Pb$_{2}$LaTaO$_{6}$ (space group C2/m, #12) / SevenNet-l3i5+D3(BJ) (machine-learned potential) / Voigt–Reuss–Hill shear modulus: 36.04 GPa / isotropic Young's modulus in the Voigt–Reuss–Hill (VRH) scheme: 97.32 GPa / ν (Hill average): 0.350 / longitudinal sound speed in the polycrystalline material: 4.189 km s⁻¹ / shear sound speed (polycrystalline): 2.013 km s⁻¹ / elastic-constant Debye temperature T$_{D}$: 270.2 K
BiSb$_{3}$Se$_{3}$Te$_{3}$, 2D form / HSE06@PBE / calculated band-gap energy: 1.27 eV
alpha-cristobalite SiO$_{2}$ / DFT-LDA / reciprocal of the direction-averaged inverse hole effective mass: 1.716 m_0
PbHgSeTe (space group R3m, #160) / DFT (PBEsol) / ΔE$_{f}$: -0.23 eV per atom
ordered Ge$_{0.5}$Si$_{0.5}$O$_{2}$ (space group P2, #3) / DFT (PBEsol) (remark: doubtful) / reciprocal of the direction-averaged inverse hole effective mass: 4.682 m_0
InScO$_{3}$ (space group P6$_{3}$/mmc, #194) / DFT (PBE) / elastic tensor component C$_{33}$: 235.7 GPa / elastic tensor component C$_{44}$: 61.75 GPa / ν (Hill average): 0.329 / longitudinal sound speed in the polycrystalline material: 6.635 km s⁻¹ / shear sound speed (polycrystalline): 3.348 km s⁻¹ / elastic-constant Debye temperature T$_{D}$: 472.4 K
NiSi2 (space group Fm-3m) / GFN1-xTB (tight binding) / cell volume per atom: 15.0 Å3/atom [observed: volume = 13.17 Å³/atom (diffraction)]
Fe$_{6}$AuSn$_{4}$ (space group R$\bar{3}$m, #166) / DFT (PBEsol) / cell volume per atom: 15.5 Å3/atom
LiZn$_{2}$InSe$_{4}$ (space group I$\bar{4}$2m, #121), at 0.5 GPa / DFT (r2SCAN) / cell volume per atom: 24.1 Å3/atom
Pb2SSe (space group P4/nmm) / SevenNet-l3i5 (machine-learned potential) / cell volume per atom: 28.6 Å3/atom
calcite-type VBO$_{3}$ / DFT (PBE) / density of electronic states g(E) within roughly 0.2 eV on either side of the Fermi level: 0.346 states/eV per atom / degree of spin polarisation around E$_{F}$: 100 % / largest local spin magnetic moment μ$_{spin}$: 2.180 Bohr magnetons
Ga2AlN3 (space group P63mc) / MACE-MPA-0 (machine-learned potential) / cell volume per atom: 11.4 Å3/atom
NaHTeO4 (space group P21/c) / DFT (r2SCAN) / conduction-band effective mass: 0.56 m_0
ordered AlSb$_{0.25}$As$_{0.75}$ (space group P$\bar{4}$3m, #215) / r2SCAN+D3(BJ) / conduction-band effective mass: 0.20 m_0
PdPt$_{5}$ (space group P$\bar{6}$m2, #187) / EAM (force field) / cell volume per atom: 15.1 Å3/atom
SiGe (space group R3m) / MACE-MPA-0 (machine-learned potential) / cell volume per atom: 21.8 Å3/atom
TaVS$_{5}$ (space group Pm, #6) / DFT (PBEsol) / mean distance between the S site and its first-shell neighbors: 2.379 Å
Si (space group Ia$\bar{3}$, #206) / GFN1-xTB (tight binding) / shear sound speed (polycrystalline): 4.240 km s⁻¹ / elastic-constant Debye temperature T$_{D}$: 515.5 K [observed: Debye temperature = 517 K (polycrystal, calorimetric, low-temperature heat capacity); Si (Fd-3m): transverse speed of sound = 5.32 km/s (298 K, quasi-isotropic)]
LiSbSe$_{2}$ (space group P3m1, #156) / hybrid DFT (HSE06) / calculated minimum direct band gap: 0.645 eV
cubic perovskite KNbO$_{3}$ / mBJ (remark: doubtful) / conduction-band effective mass: 0.50 m_0
WVO$_{4}$ (space group I$\bar{4}$m2, #119), started as F222 / LAK (remark: doubtful: it includes the strain energy of another functional's geometry) / ΔE$_{f}$: -2.45 eV per atom
Ag$_{2}$GeO$_{3}$ (space group Cmc2$_{1}$, #36) / DFT-LDA (remark: doubtful: it includes the strain energy of another functional's geometry) / ΔE$_{f}$: -0.99 eV per atom
ScNbP$_{2}$I$_{2}$ (space group Pm, #6) / PBE+D3(BJ) / cell volume per atom: 26.8 Å3/atom
wurtzite ZnSe (space group P6$_{3}$mc, #186) / DFT-LDA / calculated minimum direct band gap: 1.404 eV [observed: band gap = 2.8 eV (wurtzite)]
B2AsN (space group P-4m2) / GFN1-xTB (tight binding) / lowest optical phonon frequency at Γ (imaginary shown as negative): 310.7 cm^-1
Fe (space group Fm$\bar{3}$m, #225) / WC (remark: doubtful) / magnetization M: 0.00 μB/atom [observed: Fe (phase not stated): saturation moment per atom = 2.22 μB (bulk crystalline)]
Na$_{2}$Se$_{3}$ (space group Cmc2$_{1}$, #36) / PBE+D3 / cell volume per atom: 24.0 Å3/atom
B2 ZrRu / DFT (PBE) / B$_{0}$: 183 GPa
GaSbSe$_{2}$Te, 2D form / PW91 (remark: doubtful) / electron affinity: 5.18 eV
Hf2ZrS3Se3, sheet, +1% uniaxial strain along a shortest lattice vector / DFT (PBE) / ionization energy: 5.76 eV
Ti3Mo5N8 (space group Pmm2) / DFT (r2SCAN) / longest Ti bond length in the first coordination shell: 2.204 Å
HfSiO$_{4}$ (space group I4$_{1}$md, #109) / BLYP (remark: doubtful: it includes the strain energy of another functional's geometry) / ΔE$_{f}$: -2.91 eV per atom [observed: HfSiO4 (hafnon (zircon structure), I41/amd): formation enthalpy = -2050.6 kJ/mol (298 K, drop solution calorimetry)]